Computed values

Q: What does r2SCAN give for SnFe3Ge2 in P6/mmm (-1% uniaxial strain along [11-20])?
A: The average DOS within approximately ±0.2 eV of the Fermi level is 0.536 states/eV per atom, the spin polarisation near the Fermi level is -2.82 %, the max. atomic spin moment m$_{s}$ is 2.393 Bohr magnetons, the strain energy E$_{s}$ is 0.917 meV per atom and the σ$_{uniaxial}$ (tensile > 0) is -2.059 GPa.

Q: What does PBEsol give for InVO$_{4}$ in Cmcm, No. 63 (+1.6% uniaxial strain along [100])?
A: The lowest zone-centre optic mode frequency (negative when imaginary) is 101.5 1/cm, the average high-frequency dielectric constant is 4.183 and the directionally averaged long-wavelength refractive index is 2.045.

Task: estimate the PBEsol result for ordered Mg$_{0.4}$Cd$_{0.6}$S$_{0.2}$Se$_{0.8}$ in R3m, No. 160 (+1.5% biaxial strain in the (0001) plane, other dimensions held).
Answer: strain energy E$_{s}$ 4.305 meV per atom and average in-plane stress (tensile positive) 1.678 GPa

Q: What does r2SCAN give for AgHg$_{2}$AlTe$_{4}$ in I-42m, No. 121 (at 1.5 GPa) (remark: without LO-TO splitting)?
A: The highest Γ-point phonon frequency is 308 1/cm.

Q: What does PBEsol0 give for ordered In$_{0.75}$Ga$_{0.25}$Sb$_{0.5}$As$_{0.5}$ in P3m1, No. 156 (remark: doubtful: the k-mesh, or the interpolation on it, may be too coarse)?
A: The calculated direct gap E$_{g}$,dir is 0.521 eV.

Q: What does DD-r2SCANH give for Ag$_{2}$HfCl$_{2}$Br$_{4}$ in C2/m, No. 12?
A: The calculated direct gap E$_{g}$,dir is 4.558 eV.

Q: What does PBEsol give for Ba$_{2}$SrLa$_{4}$O$_{9}$ in R3, No. 146?
A: The average high-frequency dielectric constant is 4.304, the directionally averaged long-wavelength refractive index is 2.075 and the extraordinary minus ordinary refractive index is -0.020.

Q: What does r2SCAN give for ordered Al$_{2}$Ge$_{0.5}$Si$_{0.5}$O$_{5}$ in Amm2, No. 38?
A: The V/N is 10 A^3/atom.

Task: estimate the PET-OMat-S (machine-learned potential) result for LiInTe$_{2}$ in P-3m1, No. 164 (remark: without LO-TO splitting).
Answer: highest Γ-point phonon frequency 217 1/cm

Task: estimate the r2SCAN result for ordered In$_{0.8}$Ga$_{0.2}$N in Immm, No. 71.
Answer: volumetric mass density 8.285 g/cm³, avg. NN distance r$_{NN}$ 2.250 Å, lattice parameter a 3.224 Å, lattice parameter b 4.599 Å, c-axis length 16.20 Å and average In-site bond length (6 nearest neighbors) 2.308 Å

Task: estimate the PET-OMat-S (machine-learned potential) result for ordered Zr$_{0.5}$Ti$_{0.5}$Mn$_{2}$ in F-43m, No. 216.
Answer: bulk modulus K 165 GPa

Q: What does PBEsol give for Ga$_{2}$S$_{3}$ in Imm2, No. 44?
A: The bulk modulus K is 36 GPa.
Measurements on Ga2S3 (Cc) find a bulk modulus of 47 GPa (powder, high-pressure X-ray diffraction).

Q: What does vdW-DF3-opt1 give for ZrV2C2 in R-3m (on the lattice of TaV2C2)?
A: The calculated electronic band gap is 0.0 eV.

Q: What does LDA give for ordered Cs$_{1.5}$Rb$_{0.5}$Te in P-4m2, No. 115 (-0.75% biaxial strain in the (001) plane)?
A: The V/N is 52 A^3/atom.

Q: What does rev-vdW-DF2 give for ordered Cd$_{0.5}$Mg$_{0.5}$S$_{0.5}$Se$_{0.5}$ in P-4m2, No. 115?
A: The orientationally averaged effective hole mass (harmonic average) is 0.414 m0.

Task: estimate the PBEsol result for ordered Cs$_{0.75}$Li$_{0.25}$Br in Pm-3m, No. 221.
Answer: volumetric mass density 3.527 g/cm³, avg. NN distance r$_{NN}$ 3.495 Å, lattice parameter a 6.990 Å, mean interatomic distance between lithium and its 6 nearest neighbouring atoms 3.495 Å and mean interatomic distance between cesium and its 6 nearest neighbouring atoms 3.495 Å